| crystal | space group | system | expt. | theory | volume per atom [Å3/atom] |
|---|---|---|---|---|---|
| BaAgSn3 | I4mm | - | - | PET-OMat-S (machine-learned potential) | 29.8 |
| Zr₄PtZn | Cmmm, no. 65 | - | - | PBEsol | 19.6 |
| NbOCl₂Br | C2/m, no. 12 | external pressure of 4 GPa | - | HSE06+D3(BJ) | 20.4 |
| AuCuIn₂Te₄ | I-42m, no. 121 | - | - | TM | 31.0 |
| Ba2Bi3 | Immm | -2% biaxial strain in the (001) plane | unstrained Ba2Bi3 (Immm): volume = 38.43 Å³/atom (293 K, diffraction) | r2SCAN+D3(BJ) | 37.4 |
| β-cristobalite SiO₂ | I-42d, no. 122 | (110)-plane biaxial strain: +3% | unstrained SiO2 (P3121): volume = 12.56 Å³/atom (diffraction) | r²SCAN | 15.8 |
| LaYTa₂O₈ | P2, no. 3 | - | - | MACE-MPA-0+D3(BJ) (machine-learned potential) | 13.1 |
| hexagonal CdTe | - | external pressure of 8 GPa | CdTe (F-43m) at ambient pressure: volume = 34.01 Å³/atom (diffraction) | HSEsol | 29.8 |